First-principles data

Formula; Symmetry; System; Functional; Remark; Result; experiment
BiIn₂SbTe₆; -; sheet; revTPSS; doubtful; ionization energy 5.28 eV; -
Na₂ReIBr₅; -; sheet; PBEsol; doubtful: the cell and its end members may not have kept one structure; mixing energy relative to isostructural Na₂ReI₆ and Na₂ReBr₆ sheets 1.674 meV/atom; -
TiNiSi4; R-3m; (11-20) surface, 5.5 Å film; PBE; -; vacuum work function 4.44 eV; -
Si₂CGe; I-42d; Ge-site Sb, on 1 of 8 sublattice sites; r2SCAN; -; "unit cell dimension a 5.025 angstrom; c-axis lattice parameter 9.568 angstrom; mean dopant-site bond length (CN = 4) 2.518 angstrom; volume change per atom 1.363 %"; -
Sr₄CuCoN₄; C2/m; -; MACE-MPA-0 (machine-learned potential); -; lowest Γ-point phonon frequency excluding acoustic modes (imaginary reported as negative) 90.80 cm⁻¹; -
GdYGe₂; Amm2; (010)-oriented surface, 4.3 Å thick; LDA+U; -; largest on-site spin moment 7.051 μ_B; -
wurtzite gallium(III) nitride; -; neutral interstitial N, supercell of 36 atoms; WC; -; "total spin moment ms of the cell 1 μ_B; largest on-site spin moment 0.547 μ_B"; -
AlGaF₆; P4/mmm; -; PBEsol; -; mixing enthalpy with respect to Pm-3m AlF₃ and Pm-3m GaF₃ 11.33 meV/atom; -
Fe (iron); Fm-3m; (111)-oriented surface, 9.8 Å thick; PBEsol; doubtful; net magnetization 0.28 Bohr magnetons per atom; -
CdHgSSe; P3m1; -; Stillinger-Weber (force field); -; bulk modulus K 57 GPa; -
Zr₄Se₅S₃; P1; -; HSE06; doubtful: it includes the strain energy of another functional's geometry; mixing enthalpy with respect to P21/c ZrS₂ and P21/c ZrSe₂ 18.62 meV/atom; -
In₃GaO₆; R3; -; MACE-MPA-0+D3(BJ) (machine-learned potential); -; atomic volume 12.1 Å^3/atom; -
AgCuO; Cmme; -; PBE; -; "unit cell dimension a 6.064 angstrom; unit-cell edge length b 7.429 angstrom; c-axis lattice parameter 4.219 angstrom"; -
rock salt hafnium monocarbide; -; (110)-oriented surface, 8.2 Å thick; PBE; -; vacuum work function 3.76 eV; HfC (Fm-3m): work function = 4.63 eV
rock salt hafnium mononitride; Fm-3m; (001)-oriented surface, 4.5 Å thick; RPBE; -; density of states within about 0.2 eV of the Fermi energy 0.431 states/eV per atom; -
ThWB4; Cmmm; Ba substituting for Th, 1 in 4; r2SCAN; -; density of states within about 0.4 eV of the Fermi energy 0.229 states/eV per atom; -
CuPt-type InGaAs₂; -; (11-20)-oriented surface, 6.2 Å thick; PET-OMat-S+D3(BJ) (machine-learned potential); -; surface energy per unit area 0.71 J m⁻²; -
TiAgAl₂; P4/mmm; -; EAM (force field); doubtful: it relaxed to a cell whose proportions differ from the given one's by over 8%; lowest Γ-point phonon frequency excluding acoustic modes (imaginary reported as negative) 75.82 cm⁻¹; -
NbWSe₄; P-6m2; Se-site As (next to 3 W), on 1 of 16 sublattice sites; r2SCAN+D3(BJ); -; "unit cell dimension a 3.388 angstrom; c-axis lattice parameter 12.79 angstrom; mean dopant-site bond length (CN = 3) 2.531 angstrom; volume change per atom -0.310 %"; -
B2 HfRu; -; -; PBEsol; -; "unit cell dimension a 3.203 angstrom; density 14.13 g/cm3; average nearest-neighbor distance ⟨dNN⟩ 2.774 angstrom; shortest interatomic distance d_min 2.774 angstrom"; a = 3.225 Å (diffraction)
BaTi₂Sb₂S; P4/mmm; neutral Ba vacancy, relative to the pure elements, supercell of 24 atoms; PBEsol; -; defect formation enthalpy ΔHf 2.96 eV; -
InGa₂AlAs₄; Cm; -; r2SCAN; -; average distance d_avg from As to the 4 nearest atoms 2.505 angstrom; -
CaZn₂Ge₂; P4/nmm; (100)-oriented surface, 4.2 Å thick; PBE+D3(BJ); -; vacuum work function 4.00 eV; -
NaLi₃Cl₄; Pm-3m; -; PBE; -; atomic volume 18.9 Å^3/atom; -